amorphous Ga-Zn-O with Ga:Zn = 1:2, Ga atom (bonded to 4 O; 2.86 Å from the defect) at an O vacancy (charge +2; the missing O was bonded to 1 Ga and 2 Zn; nearest metals Zn at 2.5 Å, Zn at 2.5 Å, Ga at 2.9 Å, Ga at 3.1 Å and Ga at 3.4 Å) | HSE06 on r²SCAN geometries (remark: such values missed their lab check; a learned potential made the glass; includes a lasting rearrangement of the glass) | NQCC C_Q for Ga-71: -35.0 MHz
gaseous GaCl2I⁻, doublet, anion of: dichloroiodogallium | ωB97X-D3(BJ) | Hirshfeld charge of the gallium atom: 0.11 e | Hirshfeld net atomic charge on each chlorine: -0.38 e | Hirshfeld charge of the iodine atom: -0.36 e | Hirshfeld spin on Ga: 0.64 | Hirshfeld spin population per Cl atom: 0.10 | Hirshfeld spin on I: 0.16
Br_S point defect in suspended monolayer 1T-ZrS₂ | HSE06 hybrid DFT (remark: such sites, shapes and spins missed their lab check) | net magnetic moment from spin at q = +1: 0.0 Bohr magnetons | nearest-neighbour Br–Zr distance in charge state +1: 2.87 angstrom | Bader charge of the Br atom in charge state +1: -0.65 e
alpha-GaN, silicon on the gallium site (Si(Ga)), charge +1, C3v symmetry, atom: the defect's Si, with 4 N as neighbours | r2SCAN meta-GGA | largest principal self-force constant with all other atoms frozen: 30.1 eV/Å² | middle eigenvalue of the on-site force-constant matrix with all other atoms held fixed: 29.9 eV/Å² | lowest eigenvalue of the single-atom Hessian (all other atoms frozen): 28.7 eV/Å²
clean Si₀.₂₅Ge₀.₇₅(001)-(2×1) surface, pseudomorphically strained to Si (−3.0% strain), reaction SiH4(g) → SiH3* + H* (dissociative adsorption) at the two atoms of one dimer (bare Si and bare Si), slab model with a 2.36 nm² lateral cell | HSE06-D3(BJ)//r²SCAN+rVV10 (remark: not checked against measurements; one random arrangement of the alloy) | ΔE_ads before reaction (negative if bound): -0.46 eV | reaction energy relative to the separated reactants: -2.24 eV
monoclinic Cl4 V1 in P2₁/c | rev-vdW-DF2 (remark: open d shells are described poorly without a U; only collinear orders in a small cell were searched) | total magnetic moment per formula unit: 1 Bohr magnetons | largest atomic magnetic moment: 0.95 Bohr magnetons
Si-Si scission by F⁻(aq) (Si model cluster: Si(SiH₃)₂(OH)-SiH₃), no further explicit waters, etchant at 1 mol/L, associative path | PBE0-D3(BJ)/SMD//B3LYP-D4 (remark: this method missed its lab check; with so few waters the separated reactants lie too high, so the etchant seems too reactive) | ΔG‡ at 25 °C (maximum rise in G from the reactants or any prior minimum): 33.3 kJ/mol | log10 of the Eyring rate constant per bond (s⁻¹) at 25 °C and 1 M etchant: 7.0
hexagonal Al1 Ti3 in P6₃/mmc | r²SCAN+rVV10//rev-vdW-DF2 | formation energy per atom: -0.31 eV per atom [measured: formation enthalpy = -96 kJ/mol]
1T-PtSe₂ (monolayer, free-standing), defect: Ti adatom | r²SCAN+rVV10 (remark: the carrier is lower when delocalised; the same atoms are lower as another defect; such values missed their lab check) | acceptor level (0/−) above Ev: 2.21 eV | acceptor level (0/−) below Ec: -0.64 eV | (0/-1) transition level referenced to vacuum: -3.74 eV
amorphous In-Ga-Zn oxide (In:Ga:Zn = 1:4:1), O atom (bonded to 3 Ga; 2.30 Å from the defect) at an O vacancy holding one H (charge -1; as H on metal; the missing O was bonded to 1 In and 2 Ga; nearest metals Ga at 1.5 Å, In at 1.6 Å, Ga at 2.3 Å, Ga at 3.3 Å and Zn at 3.6 Å) | r2SCAN meta-GGA (remark: such values missed their lab check; a learned potential made the glass; metals trap two of the electrons, and in HSE06 such forms are almost never as stable as charge +1) | oxygen-17 quadrupolar coupling C_Q: 7.17 MHz | EFG asymmetry parameter η: 0.15
amorphous multicomponent oxide with In, Ga and Zn cations in a mole ratio of 2:1:1, O atom (bonded to 2 In and 1 Zn; to 2 In and 1 Ga without the defect; 2.14 Å from the defect) at an O vacancy (charge +2; the missing O was bonded to 2 In and 2 Zn; nearest metals Zn at 1.8 Å, Zn at 2.1 Å, In at 2.3 Å, In at 2.7 Å and Ga at 3.3 Å) | r2SCAN meta-GGA (remark: such values missed their lab check; a learned potential made the glass; includes a lasting rearrangement of the glass) | oxygen-17 quadrupolar coupling C_Q: 6.04 MHz | EFG asymmetry parameter η: 0.50
hexagonal N1 Ta1 in P-6m2, structure type WC, [2-1-10] tensile test at a constant 8 GPa confining pressure, otherwise relaxed, stress and strain zeroed after hydrostatic loading | GGA-PBEsol | true tensile stress at 15% strain: 60.1 GPa | true tensile stress at 17.5% strain: 64.7 GPa | true tensile stress at 20% strain: 67.5 GPa | true tensile stress at 22.5% strain: 68.4 GPa | true tensile stress at 23.7% strain: 68.5 GPa | true tensile stress at 25% strain: 68.4 GPa
gas-phase dissociative ionization e⁻ + GeCl2(OEt) → GeCl(OEt)⁺ + Cl + 2 e⁻ | PBE0-D3(BJ)//ωB97X-D3(BJ) (remark: not checked against measurements) | thermodynamic threshold (T = 0 K): 11.34 eV
an isolated pair of neutral Ti and Rh atoms, lowest electronic state found, relative to the separate atoms | scalar-relativistic MP2 (remark: not checked against measurements; less sure, as one determinant describes the pair poorly) | E_int at R = 1.8 Å: -4.644 eV
Al3Ni in Pnma | RPBE (remark: not checked against measurements) | areal ballistic conductance for transport normal to the (001) plane: 0.482 ×10¹⁵ S/m² | areal ballistic conductance for transport normal to the (100) plane: 0.430 ×10¹⁵ S/m² | areal ballistic conductance for transport normal to the (010) plane: 0.555 ×10¹⁵ S/m² | areal ballistic conductance for transport normal to the (110) plane: 0.493 ×10¹⁵ S/m² | areal ballistic conductance for transport normal to the (101) plane: 0.466 ×10¹⁵ S/m² | areal ballistic conductance for transport normal to the (011) plane: 0.499 ×10¹⁵ S/m²
cubic Al2 Li1 Rh1 in Fm-3m | r²SCAN + Boltzmann transport with electron-phonon scattering (remark: this method missed its lab check) | phonon contribution to the electrical resistivity at 295 K: 8.57 μΩ-cm | electron mean free path at 295 K, ρλ/ρph: 9.77 nm
perovskite-structured BaSnO₃, I4/mcm symmetry, cell clamped at its zero-stress size and shape, pseudocubic a ≤ b ≤ c, single domain, T = 0 K | GGA-PBEsol (remark: not checked against measurements; its symmetry isn't settled; the gap is narrow, which makes responses unsure) | large-signal permittivity along b over ±1 MV/cm: 21.4 | change in polarization along b on applying 1 MV/cm: 1.81 μC/cm² | stored energy density ∫E dP from 0 to 1 MV/cm along b: 0.90 J/cm³
hexagonal Mo1 P1 in P-6m2, free-standing (0001) nanofilm (thickness 0.8 nm), 5-atomic-layer slab, Mo termination on both surfaces, 300 K, current ∥ [1-100] | RPBE on rescaled r²SCAN geometries (remark: not checked against measurements; functionals differ widely on its moments) | ballistic Landauer conductance per unit width at μ − EF = -0.2 eV: 9.40 G₀/nm | ballistic Landauer conductance per unit width at μ − EF = -0.1 eV: 9.49 G₀/nm | ballistic Landauer conductance per unit width at μ − EF = +0.1 eV: 8.43 G₀/nm | ballistic Landauer conductance per unit width at μ − EF = +0.2 eV: 6.62 G₀/nm
gas-phase dissociative ionization e⁻ + ZrCl2(OMe) → ZrCl2⁺ + OCH3 + 2 e⁻ | CCSD(T)//ωB97X-D3(BJ) (remark: not checked against measurements) | thermodynamic threshold (T = 0 K): 12.67 eV
N₂(ads) on the mixed Ni–Si termination of NiSi(010) (unit cell edges b < a < c) | detailed balance with unit sticking on r²SCAN+rVV10//rev-vdW-DF2 (remark: the same calculation in rev-vdW-DF2 missed its lab check on binding energies) | log10 of the rate constant for desorption in s⁻¹ at 200 °C: 11.4 | log10 of the rate constant for desorption in s⁻¹ at 300 °C: 12.0 | log10 of the rate constant for desorption in s⁻¹ at 400 °C: 12.3
non-crystalline InGaZnO₄ formed by cooling at 270 kelvin per picosecond, O atom (bonded to 2 Ga and 1 Zn; 3.91 Å from the defect) at an O vacancy (charge +2; the missing O was bonded to 2 Ga and 1 Zn; nearest metals Ga at 2.1 Å, Ga at 2.7 Å, Zn at 2.7 Å, Ga at 3.4 Å and Zn at 3.9 Å) | HSE06 on r²SCAN geometries (remark: such values missed their lab check; a learned potential made the glass) | oxygen-17 quadrupolar coupling C_Q: 5.43 MHz
the gas-phase protolysis ScBr3 + N2H4 → Sc(NH2NH)Br2 + HBr | collision-limit rate theory on ωB97M-V//ωB97X-D3(BJ) (remark: this method missed its lab check on rates; no saddle was found, and the real rate may be far lower; the pair may be trapped as a complex; a second search found a slower path, over a saddle) | log10 rate constant (upper bound, cm3 molecule-1 s-1, 100 °C, high-P limit): -12.0 | log10 rate constant (upper bound, cm3 molecule-1 s-1, 200 °C, high-P limit): -11.4 | log10 rate constant (upper bound, cm3 molecule-1 s-1, 300 °C, high-P limit): -11.1 | log10 rate constant (upper bound, cm3 molecule-1 s-1, 400 °C, high-P limit): -10.8
bixbyite In₂O₃ in Ia-3, oxygen–silicon defect pair (Oᵢ–Si(In)), charge-state-specific ground-state geometry | r2SCAN meta-GGA (remark: one charge would lose its carrier to a band; not checked against measurements) | double donor level (2+/+) above Ev: 0.00 eV | d(ET − EV)/dp, +2/+1 level: -5 meV/GPa | pressure coefficient of the energy separation from the (+2/+1) level up to the CBM: 39 meV/GPa
SiCl₂N(CH₃)₂* → N(CH₃)₂* + SiCl₂* on hex. MoSi₂(10-11) (Si-term.) | rev-vdW-DF2 (remark: not checked against measurements) | ΔEr (each adsorbed species calculated separately): -0.16 eV